Calculated properties

Calculations on Bi1 La1 O6 Sn2 (R-3, #148) (+1% [11-20] uniaxial strain) with r²SCAN yield an elastic strain energy of 0.230 meV atom⁻¹ and an applied uniaxial stress (σ > 0 for tension) of 0.553 GPa. Calculations on CuNbMo14 (Cmmm) with MACE-MPA-0 (machine-learned potential) (remark: without LO-TO splitting) yield a highest optical phonon frequency at Γ of 236 cm-1. With r²SCAN, we obtain for Ba2 Co1 O2 S2 Zn1 (P3m1, #156) (ε<sub>biax</sub> = +3.6% in the (0001) plane) a conduction-band effective mass of 2.60 mₑ. Calculations on HfTe<sub>5</sub> (hafnium pentatelluride) (Cmcm, #63) (-3% [100] uniaxial strain) with rev-vdW-DF2 yield an elastic strain energy of 6.224 meV atom⁻¹ and an applied uniaxial stress (σ > 0 for tension) of -2.283 GPa. Calculations on Pu4SeS3 (Pm-3m) (+2.4% biaxial strain in the (001) plane) with r²SCAN yield a DOS within ~0.2 eV of E<sub>F</sub> of 2.008 states/eV per atom, a spin polarization near E<sub>F</sub> of 88.00 %, a largest single-site spin moment (m<sub>max</sub>) of 5.513 μ_B, an elastic strain energy of -31.09 meV atom⁻¹ and a ⟨σ<sub>∥</sub>⟩ (tension positive) of 3.698 GPa. With GGA-PBEsol, we obtain for As4 Be1 Mg1 Si2 (I-4, #82) (ε<sub>biax</sub> = -1% in the (001) plane) (remark: doubtful) a conduction-band effective mass of 0.40 mₑ. Calculations on Ge2 Hf2 P1 Ti1 Zr3 (Amm2, #38) (Amm2 atomic arrangement with 67% mixed pairs) with r²SCAN yield a DOS within ~0.4 eV of E<sub>F</sub> of 0.395 states/eV per atom. With r²SCAN, we obtain for PtSi (platinum silicide) (Pmmn, #59) a heat of formation of -0.5 eV atom⁻¹. Experimentally, PtSi (Pnma) has a formation enthalpy of -120 kJ/mol (298.15 K). Calculations on ordered In<sub>0.5</sub>GaAl<sub>0.5</sub>PN (P2, #3) (+1% [010] uniaxial strain) with r²SCAN yield an average volume per atom of 16 Å³ per atom. Calculations on CoGeO<sub>3</sub> (cobalt metagermanate) (Cmcm, #63) (same cell size and shape as MnGeO<sub>3</sub>) with PBEsol+DMFT yield a largest lasting magnetic moment of any d shell in the paramagnetic regime of 2.914 μ_B and a maximum equal-time d-shell moment of 2.930 μ_B. With HSEsol, we obtain for Cd6 S2 Se1 Te3 (Cm, #8) (ε<sub>biax</sub> = +2% in the (001) plane) a calculated minimum direct band gap of 1.115 eV. With GGA-PBEsol, we obtain for Cs2 Hf1 Pb1 Se4 (P2/m, #10) a S-wave velocity of the polycrystalline material of 1.837 km s⁻¹ and a Debye temperature (elastic) of 193.2 K.